{"formula": "CdSe₅Zn₄", "sg": "R3m, #160", "case": "-1% (0001) biaxial strain", "xc": "Stillinger-Weber (force field)", "E_strained − E_unstrained [meV per atom]": 1.827, "half-trace of the in-plane stress tensor (compression negative) [GPa]": -1.221}
{"formula": "C₄MoSi₃", "sg": "P3m1, #156", "case": "[112̄0], [11̄00] shear strain component = +4.5%", "xc": "r2SCAN", "density of states N(E) averaged over approximately E_F ± 0.2 eV [states/eV per atom]": 0.252, "E_strained − E_unstrained [meV per atom]": 9.705, "shearing stress (τ) [GPa]": 6.289}
{"formula": "Li₂NaPb", "sg": "Fm3̄m, #225", "xc": "r2SCAN", "average volume per atom [Å³ per atom]": 21.3}
{"formula": "O₉Pb₃SnZr₂", "sg": "P4mm, #99", "xc": "PBE", "hole conductivity effective mass (directional harmonic mean) [m_0]": 0.851}
{"formula": "Co₂MoNb", "sg": "Cmmm, #65", "xc": "SCAN", "density of states N(E) averaged over approximately E_F ± 0.2 eV [states/eV per atom]": 0.838, "mean Fermi velocity ⟨v_F⟩ [10⁵ m/s]": 4.498}
{"formula": "Hf₃N₈Zr₅", "sg": "P6̄m2, #187", "xc": "LDA", "density of states N(E) averaged over approximately E_F ± 0.4 eV [states/eV per atom]": 0.249}
{"formula": "Hf₂O₈TiZr", "sg": "P4̄2m, #111", "case": "+1.5% [100] uniaxial strain", "xc": "PBEsol", "average volume per atom [Å³ per atom]": 10.7}
{"formula": "Ge₃O₈Zr", "sg": "C222, #21", "xc": "PBE", "average volume per atom [Å³ per atom]": 11.8}
{"formula": "tetragonal hafnium oxide", "case": "-2.4% [001] uniaxial strain", "xc": "HSE06@PBE", "calculated bandgap energy [eV]": 6.28, "lab value": "unstrained HfO2 (monoclinic, P21/c): band gap 5.8 eV"}
{"formula": "Y2HfGeO7", "sg": "Cm", "case": "at 7.5 GPa", "xc": "r2SCAN", "distance from germanium to the furthest atom in its first coordination sphere [angstrom]": 1.923, "relative volume change [%]": -5.234}
{"formula": "Cd₅Se₃Te₂", "sg": "Imm2, #44", "case": "[100], [001] shear strain component = +2.25%", "xc": "PBE", "E_strained − E_unstrained [meV per atom]": 1.036, "shearing stress (τ) [GPa]": 0.455}
{"formula": "2H-silicon carbide", "sg": "P6₃mc, #186", "case": "-1% (0001) biaxial strain", "xc": "HSE06@PBE", "calculated smallest valence-to-conduction band gap at the same k-point [eV]": 5.217, "lab value": "unstrained SiC (cubic, F-43m): smallest direct gap 6.0 eV (300 K)"}
{"formula": "Al5PAs4", "sg": "R3m", "xc": "vdW-DF-cx", "hole conductivity effective mass (directional harmonic mean) [m_0]": 0.262}
{"formula": "MnAl2Te4", "sg": "I-42m", "xc": "PBE", "electron band mass [m_0]": 0.70}
{"formula": "MnRb₂Se₂", "sg": "Ibam, #72", "xc": "PBE", "a-axis length [angstrom]": 7.354, "b lattice parameter [angstrom]": 13.87, "cell length c [angstrom]": 6.691, "mass density [g/cm^3]": 3.736, "average nearest-neighbor distance [angstrom]": 2.948, "minimum first-shell distance around Rb [angstrom]": 3.510, "lab value": "a = 7.352, b = 13.711, c = 6.574 Å (diffraction, on the paper's own axes)"}
{"formula": "MgSiO3", "sg": "Cm", "xc": "SevenNet-l3i5+D3(BJ) (machine-learned potential)", "formation energy from the elements [eV/atom]": -2.56, "lab value": "MgSiO3 (enstatite (orthorhombic), Pbca): formation enthalpy -1545.6 kJ/mol (298.15 K)"}